formula & space group & theory & remark & result & experiment \\
\hline
palladium platinum silicide (PdPtSi) & P4/nmm & MACE-MPA-0 (machine-learned potential) & - & elastic modulus C$_{44}$ 9.57 GPa; Voigt-Reuss-Hill Poisson ratio ν$_{VRH}$ 0.427; longitudinal acoustic velocity (polycrystalline average) 4.277 km/s; transverse acoustic velocity v$_{T}$ in polycrystalline form 1.527 km/s; Debye temperature from elastic constants 208.0 K & - \\
MgTiNi$_{2}$Bi$_{2}$ intermetallic & I$\bar{4}$2d & PET-OMat-S (machine-learned potential) & - & elastic modulus C$_{44}$ 45.56 GPa; maximum zone-centre vibrational frequency of the computational cell 242.3 cm-1; Voigt-Reuss-Hill Poisson ratio ν$_{VRH}$ 0.271; longitudinal acoustic velocity (polycrystalline average) 4.147 km/s; transverse acoustic velocity v$_{T}$ in polycrystalline form 2.326 km/s; Debye temperature from elastic constants 286.8 K & - \\
Mg3RhCu2 & P-3m1 & PET-OMAD-S (machine-learned potential) & - & elastic modulus C$_{44}$ 27.16 GPa; Voigt-Reuss-Hill Poisson ratio ν$_{VRH}$ 0.347; longitudinal acoustic velocity (polycrystalline average) 4.724 km/s; transverse acoustic velocity v$_{T}$ in polycrystalline form 2.287 km/s; Debye temperature from elastic constants 311.0 K & - \\
Ti$_{2}$Pd$_{2}$Ag intermetallic & P4/mbm & MACE-MPA-0 (machine-learned potential) & - & elastic modulus C$_{44}$ 45.70 GPa; Voigt-Reuss-Hill Poisson ratio ν$_{VRH}$ 0.367; longitudinal acoustic velocity (polycrystalline average) 4.539 km/s; transverse acoustic velocity v$_{T}$ in polycrystalline form 2.082 km/s; Debye temperature from elastic constants 273.9 K & - \\
CaSnN2 & R-3m & r2SCAN & - & elastic modulus C$_{44}$ 94.65 GPa; Voigt-Reuss-Hill Poisson ratio ν$_{VRH}$ 0.232; longitudinal acoustic velocity (polycrystalline average) 7.073 km/s; transverse acoustic velocity v$_{T}$ in polycrystalline form 4.181 km/s; Debye temperature from elastic constants 584.4 K & - \\
AgHg$_{2}$BSe$_{4}$ & I$\bar{4}$ & PET-OMat-S+D3(BJ) (machine-learned potential) & - & elastic modulus C$_{44}$ 18.60 GPa; Voigt-Reuss-Hill Poisson ratio ν$_{VRH}$ 0.374; longitudinal acoustic velocity (polycrystalline average) 3.322 km/s; transverse acoustic velocity v$_{T}$ in polycrystalline form 1.490 km/s; Debye temperature from elastic constants 173.7 K & - \\
yttrium niobium silicide (YNbSi) & I4/mmm & PET-OMat-S (machine-learned potential) & - & elastic modulus C$_{44}$ 59.76 GPa; Voigt-Reuss-Hill Poisson ratio ν$_{VRH}$ 0.301 & - \\
SrCo2Ga2 & I4/mmm & SevenNet-0 (machine-learned potential) & - & elastic modulus C$_{44}$ 22.93 GPa; Voigt-Reuss-Hill Poisson ratio ν$_{VRH}$ 0.357; longitudinal acoustic velocity (polycrystalline average) 4.101 km/s; transverse acoustic velocity v$_{T}$ in polycrystalline form 1.934 km/s; Debye temperature from elastic constants 247.2 K & - \\
MoPd$_{7}$ intermetallic & I4/mmm & MEAM (force field) & - & elastic modulus C$_{44}$ 82.20 GPa; Voigt-Reuss-Hill Poisson ratio ν$_{VRH}$ 0.378; longitudinal acoustic velocity (polycrystalline average) 4.888 km/s; transverse acoustic velocity v$_{T}$ in polycrystalline form 2.168 km/s; Debye temperature from elastic constants 296.9 K & - \\
BaAg$_{2}$ intermetallic & P6/mmm & PET-MAD-S 1.6 (machine-learned potential) & - & elastic modulus C$_{44}$ 16.96 GPa; Voigt-Reuss-Hill Poisson ratio ν$_{VRH}$ 0.331; longitudinal acoustic velocity (polycrystalline average) 3.103 km/s; transverse acoustic velocity v$_{T}$ in polycrystalline form 1.560 km/s; Debye temperature from elastic constants 168.8 K & - \\
Pt$_{2}$NiCu$_{3}$ intermetallic & I4$_{1}$/amd & EAM (force field) & - & elastic modulus C$_{44}$ 84.59 GPa; Voigt-Reuss-Hill Poisson ratio ν$_{VRH}$ 0.363; longitudinal acoustic velocity (polycrystalline average) 4.112 km/s; transverse acoustic velocity v$_{T}$ in polycrystalline form 1.906 km/s; Debye temperature from elastic constants 278.9 K & - \\
CsLiTeCl$_{6}$ & P312 & r2SCAN & - & elastic modulus C$_{44}$ 5.40 GPa; Voigt-Reuss-Hill Poisson ratio ν$_{VRH}$ 0.343; longitudinal acoustic velocity (polycrystalline average) 2.821 km/s; transverse acoustic velocity v$_{T}$ in polycrystalline form 1.379 km/s; Debye temperature from elastic constants 143.6 K & - \\
ScPt$_{2}$Zn intermetallic & I$\bar{4}$m2 & SevenNet-0 (machine-learned potential) & - & elastic modulus C$_{44}$ 26.67 GPa; Voigt-Reuss-Hill Poisson ratio ν$_{VRH}$ 0.426; longitudinal acoustic velocity (polycrystalline average) 3.893 km/s; transverse acoustic velocity v$_{T}$ in polycrystalline form 1.398 km/s; Debye temperature from elastic constants 187.4 K & - \\
wurtzite InAs & P63mc & r2SCAN & - & elastic modulus C$_{44}$ 23.09 GPa; Voigt-Reuss-Hill Poisson ratio ν$_{VRH}$ 0.288; longitudinal acoustic velocity (polycrystalline average) 4.154 km/s; transverse acoustic velocity v$_{T}$ in polycrystalline form 2.266 km/s; Debye temperature from elastic constants 246.4 K & InAs (F-43m): Poisson's ratio = 0.28 (polycrystal), longitudinal speed of sound = 4.28 km/s, transverse speed of sound = 2.35 km/s, Debye temperature = 249 K (bulk value) \\
hafnium chromium arsenide (HfCrAs) & P$\bar{6}$2m & MACE-MPA-0 (machine-learned potential) & doubtful: it relaxed to a cell whose proportions differ from the given one's by over 8% & elastic modulus C$_{44}$ 89.45 GPa; maximum zone-centre vibrational frequency of the computational cell 270.4 cm-1; Voigt-Reuss-Hill Poisson ratio ν$_{VRH}$ 0.303; longitudinal acoustic velocity (polycrystalline average) 4.885 km/s; transverse acoustic velocity v$_{T}$ in polycrystalline form 2.594 km/s; Debye temperature from elastic constants 344.3 K & - \\
Ta$_{2}$Ru$_{5}$Co intermetallic & P4/mmm & SevenNet-l3i5 (machine-learned potential) & - & elastic modulus C$_{44}$ 46.83 GPa; Voigt-Reuss-Hill Poisson ratio ν$_{VRH}$ 0.423 & - \\
La2S3 & R-3c & HSE06 & - & elastic modulus C$_{44}$ 21.43 GPa; Voigt-Reuss-Hill Poisson ratio ν$_{VRH}$ 0.350; longitudinal acoustic velocity (polycrystalline average) 4.542 km/s; transverse acoustic velocity v$_{T}$ in polycrystalline form 2.181 km/s; Debye temperature from elastic constants 236.2 K & La2S3 (γ, Th3P4-defect structure, I-43d): Debye temperature = 320 K \\
PtCu$_{8}$ intermetallic & I4/mmm & PET-MAD-S 1.6 (machine-learned potential) & - & elastic modulus C$_{44}$ 80.90 GPa; Voigt-Reuss-Hill Poisson ratio ν$_{VRH}$ 0.330; longitudinal acoustic velocity (polycrystalline average) 4.497 km/s; transverse acoustic velocity v$_{T}$ in polycrystalline form 2.268 km/s; Debye temperature from elastic constants 330.8 K & - \\
NiAs-type AlAs & P63/mmc & r2SCAN & - & elastic modulus C$_{44}$ 29.76 GPa; Voigt-Reuss-Hill Poisson ratio ν$_{VRH}$ 0.306; longitudinal acoustic velocity (polycrystalline average) 5.650 km/s; transverse acoustic velocity v$_{T}$ in polycrystalline form 2.987 km/s; Debye temperature from elastic constants 378.9 K & AlAs (F-43m): longitudinal speed of sound = 5.7 km/s (approximate, derived from GaAs/AlAs superlattice line frequencies with elastic model, along growth axis, Raman folded acoustic phonons); AlAs (sphalerite, F-43m): Debye temperature = 417 K; AlAs (zincblende, F-43m): Poisson's ratio = 0.3 \\
Zr5TiZn4 & P4/mmm & PET-OMAD-S (machine-learned potential) & doubtful: it relaxed to a cell whose proportions differ from the given one's by over 8% & elastic modulus C$_{44}$ 66.97 GPa; Voigt-Reuss-Hill Poisson ratio ν$_{VRH}$ 0.385; longitudinal acoustic velocity (polycrystalline average) 4.417 km/s; transverse acoustic velocity v$_{T}$ in polycrystalline form 1.909 km/s; Debye temperature from elastic constants 243.9 K & - \\
Pd3In & P63/mmc & MACE-MPA-0 (machine-learned potential) & - & elastic modulus C$_{44}$ 37.96 GPa; Voigt-Reuss-Hill Poisson ratio ν$_{VRH}$ 0.349; longitudinal acoustic velocity (polycrystalline average) 4.175 km/s; transverse acoustic velocity v$_{T}$ in polycrystalline form 2.010 km/s; Debye temperature from elastic constants 263.8 K & - \\
La$_{2}$Cu$_{2}$Ga intermetallic & P4/mbm & SevenNet-l3i5 (machine-learned potential) & - & elastic modulus C$_{44}$ 16.01 GPa; Voigt-Reuss-Hill Poisson ratio ν$_{VRH}$ 0.418; longitudinal acoustic velocity (polycrystalline average) 3.016 km/s; transverse acoustic velocity v$_{T}$ in polycrystalline form 1.134 km/s; Debye temperature from elastic constants 134.7 K & - \\
RuCu$_{4}$Ni$_{4}$ intermetallic & I4/mmm & MACE-MPA-0 (machine-learned potential) & - & elastic modulus C$_{44}$ 111.5 GPa; maximum zone-centre vibrational frequency of the computational cell 231.9 cm-1; mixing enthalpy with respect to I4/mmm RuNi$_{8}$ and I4/mmm RuCu$_{8}$ 50.78 meV/atom; Voigt-Reuss-Hill Poisson ratio ν$_{VRH}$ 0.317; longitudinal acoustic velocity (polycrystalline average) 5.314 km/s; transverse acoustic velocity v$_{T}$ in polycrystalline form 2.749 km/s & - \\
magnesium zirconium antimonide (MgZrSb$_{2}$) & P$\bar{3}$m1 & PET-OMat-S (machine-learned potential) & - & elastic modulus C$_{44}$ 47.05 GPa; Voigt-Reuss-Hill Poisson ratio ν$_{VRH}$ 0.319; longitudinal acoustic velocity (polycrystalline average) 4.027 km/s; transverse acoustic velocity v$_{T}$ in polycrystalline form 2.078 km/s; Debye temperature from elastic constants 234.3 K & - \\
Ir$_{3}$InAl$_{2}$ intermetallic & P4/mmm & PET-MAD-S 1.6 (machine-learned potential) & - & elastic modulus C$_{44}$ 109.0 GPa; Voigt-Reuss-Hill Poisson ratio ν$_{VRH}$ 0.290; longitudinal acoustic velocity (polycrystalline average) 4.767 km/s; transverse acoustic velocity v$_{T}$ in polycrystalline form 2.592 km/s; Debye temperature from elastic constants 352.3 K & - \\
Mg$_{2}$Zn$_{3}$STe$_{4}$ & R3m & PET-OMat-S+D3(BJ) (machine-learned potential) & - & elastic modulus C$_{44}$ 14.37 GPa; Voigt-Reuss-Hill Poisson ratio ν$_{VRH}$ 0.340; longitudinal acoustic velocity (polycrystalline average) 3.841 km/s; transverse acoustic velocity v$_{T}$ in polycrystalline form 1.890 km/s; Debye temperature from elastic constants 208.5 K & - \\
CsRbBr$_{2}$F$_{2}$ & I4mm & PET-MAD-S 1.6 (machine-learned potential) & - & elastic modulus C$_{44}$ 4.70 GPa; Voigt-Reuss-Hill Poisson ratio ν$_{VRH}$ 0.327; longitudinal acoustic velocity (polycrystalline average) 2.845 km/s; transverse acoustic velocity v$_{T}$ in polycrystalline form 1.442 km/s; Debye temperature from elastic constants 156.6 K & - \\
stannite CuZn$_{2}$InS$_{4}$ & I$\bar{4}$2m & PBEsol & - & elastic modulus C$_{44}$ 43.89 GPa; Voigt-Reuss-Hill Poisson ratio ν$_{VRH}$ 0.327; longitudinal acoustic velocity (polycrystalline average) 5.111 km/s; transverse acoustic velocity v$_{T}$ in polycrystalline form 2.591 km/s; Debye temperature from elastic constants 318.5 K & CuZn2InS4 (sphalerite, cation-disordered, F-43m): Debye temperature = 296 K (ceramic, calorimetric, heat capacity) \\
CoAu$_{8}$ intermetallic & I4/mmm & EAM (force field) & not the ground state & elastic modulus C$_{44}$ 50.00 GPa; Voigt-Reuss-Hill Poisson ratio ν$_{VRH}$ 0.410; longitudinal acoustic velocity (polycrystalline average) 3.435 km/s; transverse acoustic velocity v$_{T}$ in polycrystalline form 1.342 km/s; Debye temperature from elastic constants 178.6 K & - \\
BeSiP2 & I-42d & PBEsol & - & elastic modulus C$_{44}$ 84.87 GPa; Voigt-Reuss-Hill Poisson ratio ν$_{VRH}$ 0.213; longitudinal acoustic velocity (polycrystalline average) 8.775 km/s; transverse acoustic velocity v$_{T}$ in polycrystalline form 5.301 km/s; Debye temperature from elastic constants 684.3 K & - \\
Fe$_{4}$Co$_{7}$Pt$_{3}$ intermetallic & P4mm & EAM (force field) & doubtful: it relaxed to a cell whose proportions differ from the given one's by over 8% & elastic modulus C$_{44}$ 120.8 GPa; Voigt-Reuss-Hill Poisson ratio ν$_{VRH}$ 0.361 & - \\
tungsten molybdenum silicide (WMo$_{4}$Si$_{3}$) & I4/mcm & PET-OMat-S (machine-learned potential) & - & elastic modulus C$_{44}$ 98.76 GPa; Voigt-Reuss-Hill Poisson ratio ν$_{VRH}$ 0.278; longitudinal acoustic velocity (polycrystalline average) 6.546 km/s; transverse acoustic velocity v$_{T}$ in polycrystalline form 3.632 km/s; Debye temperature from elastic constants 494.2 K & - \\